First-principles data

Formula  Space group  Functional  Remark  Result  measured
thallium thulium bismuth telluride Tl5Tm2Bi3Te10  Cmcm, No. 63  r2SCAN+rVV10  4f moments left out  magnetic moment 0.00 μB/atom  -
gold phosphide AuP  Cmcm, No. 63  HSE06  -  theoretical least direct gap 0.84 eV  -
La3FeO  Pm-3m  r2SCAN  -  density 6.42 g/cm³; cohesive energy 4.87 eV/atom; states at Fermi level 0.753 per eV per atom  -
osmium molybdenum bromide OsMoBr6  Pmm2, No. 25  r2SCAN+U+rVV10  -  density 5.66 g/cm³; energy above competing phases 55 meV/atom  -
B2BaO6Si  P21/c, No. 14  r2SCAN  -  volume 11.4 Å³/atom  -
NbGa5  P4/mmm  PBE  -  formation energy -0.13 eV/atom  -
IrVO4  P-421m  r2SCAN+rVV10  -  volume 10.1 Å³/atom  -
strontium manganese oxide Sr3Mn2O8  R-3m, No. 166  r2SCAN  -  magnetic moment 0.00 μB/atom  -
AuO3P  R32, No. 155  PBE  -  volume 34.3 Å³/atom  -
rubidium copper vanadium sulfide Rb2CuVS4  Fddd, No. 70  r2SCAN+rVV10  -  volume 25.9 Å³/atom  volume = 26.55 Å³/atom (293 K, diffraction)
zirconium cobalt silicide ZrCo2Si5  Cmmm, No. 65  PBE  -  density 5.12 g/cm³; energy above competing phases 49 meV/atom; cohesive energy 5.42 eV/atom; states at Fermi level 0.35 per eV per atom  -
MnVO3  P1  r2SCAN  -  magnetic moment 0.00 μB/atom  -
Lu-Sc-Ir compound Lu2ScIr2  R-3, No. 148  r2SCAN  -  volume 21.0 Å³/atom  -
vanadium oxide V7O15  P1, No. 1  r2SCAN  -  volume 14.2 Å³/atom  -
Zn2SiSe4  I-42m  r2SCANh  -  volume 24.0 Å³/atom  -
Ba3SiO5 (tribarium silicate)  I4/mcm, No. 140  PBE  -  density 5.62 g/cm³; energy above competing phases 2 meV/atom; cohesive energy 5.75 eV/atom  -
lithium gadolinium oxide LiGdO2  P21/c, No. 14  r2SCAN  -  largest atomic moment 6.83 μB; magnetisation 0.00 T; lead of parallel spins over the best other order -2.6 meV per magnetic atom  -
calcium manganese oxide CaMn6O12  P-1, No. 2  r2SCAN+U  the magnetic order is undecided  largest atomic moment 3.35 μB; magnetisation 0.90 T; lead of parallel spins over the best other order 0.0 meV per magnetic atom  -
MnGeO3 (manganese metagermanate)  Pnna, No. 52  r2SCAN+U  -  density 5.59 g/cm³  MnGeO3 (orthopyroxene (enstatite type), Pbca): density = 4.777 g/cm³ (X-ray lattice constants)
K2MnO4 (potassium manganate)  C2/m, No. 12  r2SCAN+U+rVV10  -  largest atomic moment 0.82 μB; magnetisation 0.00 T; lead of parallel spins over the best other order -1 meV per magnetic atom  -
sodium thorium nitride Na2ThN2  P-3m1, No. 164  r2SCAN  -  formation energy -0.87 eV/atom  -
B2Ba2MgO6  R-3m, No. 166  r2SCAN  -  bulk modulus 99 GPa  -
lithium zirconium oxide Li8ZrO6  R-3, No. 148  r2SCAN  -  volume 8.8 Å³/atom  -
SrHgSi  C2/m  r2SCAN  -  formation energy -0.50 eV/atom  -
BI4Tl  I41/amd, No. 141  r2SCAN  -  formation energy -0.27 eV/atom  -
Pb3WO6  R3  vdW-DF-cx  -  formation energy -1.62 eV/atom  -
MnInO3 (indium manganite)  P63/mmc, No. 194  r2SCAN+U  -  largest atomic moment 3.25 μB; magnetisation 0.00 T  MnInO3 (P63cm): ordered moment = 3.25 μB (for Mn, at 1.5 K, by neutron diffraction, on a powder)
CSi2Th5  C2/c, No. 15  r2SCAN  -  volume 25.4 Å³/atom  -
barium iron phosphide Ba2FeP2  Ibam, No. 72  r2SCAN+rVV10  the magnetic order is undecided  magnetic moment 0.00 μB/atom  -
thallium chromium fluoride Tl2Cr3F9  P1, No. 1  r2SCAN+U  -  density 5.81 g/cm³; energy above competing phases 46 meV/atom  -
Ag2LiPS4  I222, No. 23  r2SCAN+rVV10  -  volume 19.6 Å³/atom  -
B11K3Si5  Cm, No. 8  HSE06  -  theoretical least direct gap 3.05 eV  -